Computed values

Crystal, Symmetry, System, Functional, Remark, Result, experiment
PbSrAsBr, "Pmm2, No. 25", at 1.5 GPa, PBE+D3(BJ), -, mean atomic volume 40 A^3/atom, -
Cd4Pt, "Ccce, No. 68", -, DFT-LDA, -, mean atomic volume 22 A^3/atom, -
Sn8AuSb, "C222, No. 21", +1.5% (100) biaxial strain, GGA-PBE, -, mean in-plane stress σ_∥ (positive = tensile) 0.827 GPa, -
delafossite InCuO2, "R-3m, No. 166", +1% (10-10) biaxial strain, r2SCAN meta-GGA, without LO-TO splitting, highest phonon wavenumber at q = 0 (without LO–TO splitting) 652 cm⁻¹, "unstrained InCuO2 (3-layer polytype, R-3m): highest zone-centre phonon = 678 cm⁻¹ (powder, Raman)"
ordered Cd0.5Zn0.5Te, "P-4m2, No. 115", -, PBEsol+D3(BJ), -, mean atomic volume 30 A^3/atom, -
FeCrO4, -, sheet, GGA-PBEsol, -, a-axis lattice constant 2.818 Å; cell parameter along the b axis 4.925 Å; average nearest-neighbor distance 1.881 Å; thickness between the outermost atoms 1.899 Å, -
Ga6HfNb, "C2/m, No. 12", using the NbVGa6 cell parameters, GGA-PBEsol, -, average nearest-neighbor distance 2.635 Å; mean distance between the hafnium site and the 12 closest atoms 2.790 Å, -
GaB5N3P3, "P3m1, No. 156", at 4.5 GPa, r2SCAN+rVV10, -, mean atomic volume 9 A^3/atom, -
NaSbO3, Pm-3m, -, vdW-DF2, doubtful: it includes the strain energy of another functional's geometry, enthalpy of formation -1.2 eV per atom, -
RuZrBa2O6, "P4/mmm, No. 123", -, r2SCAN+rVV10, -, density of states within about 0.2 eV of the Fermi energy 0.206 states/eV per atom; spin polarization around the Fermi energy -82.70 %; largest local spin magnetic moment μ_spin 1.539 μ_B, -
BiLa2Sb3, "Aem2, No. 39", -, DFT-LDA, doubtful, density of states within about 0.4 eV of the Fermi energy 0.410 states/eV per atom, -
BiCuSeCl2, "Cmcm, No. 63", +2.4% (001) biaxial strain, HSEsol, -, theoretical band gap E_g 1.6 eV, "unstrained BiCuSeCl2 (Pnma): band gap = 1.33 eV (powder, 300 K, diffuse reflectance)"
ReW2Ta, "F-43m, No. 216", -, r2SCAN meta-GGA, -, enthalpy of formation -0.2 eV per atom, -
Si2CGe, "R3m, No. 160", -, GGA-PBE, doubtful, unit cell dimension c 17.91 Å, -
MgCdZn2O4, Amm2, +2% uniaxial strain along [100], GGA-PBE, -, mean atomic volume 14 A^3/atom, -
ordered Si0.5Ge0.5, "Pmma, No. 51", -2% (010) biaxial strain, GGA-PBE, without LO-TO splitting, highest phonon wavenumber at q = 0 (without LO–TO splitting) 496 cm⁻¹, "Si0.5Ge0.5 (diamond-type random alloy, Fd-3m): highest zone-centre phonon = 490 cm⁻¹ (film, 300 K, Raman scattering)"